When ZnO (P63mc) is measured, the volume is 11.80 Å³/atom (diffraction). MACE-MPA-0 (machine-learned potential) gives B4 zinc oxide a volume of 12 Å³ per atom.
DFT (PBE) gives Sn2Pb (Fm-3m) a density of states within about 0.2 eV of the Fermi level of 0.430 states/eV per atom.
r2SCAN meta-GGA predicts that MoTi (Cmmm) has a density of states within about 0.2 eV of the Fermi level of 1.103 states/eV per atom, a mean Fermi velocity of 4.659 10⁵ m/s, a Drude plasma energy (mean over directions) of 6.963 eV and a resistivity times mean free path, ρλ (mean over directions) of 5.716 10⁻¹⁶ Ω m².
PET-OMAD-S (machine-learned potential) gives Hf4Ni4Sn3Ge (P-43m) a transverse speed of sound in a polycrystal of 2.587 km/s and an elastic Debye temperature of 328.0 K.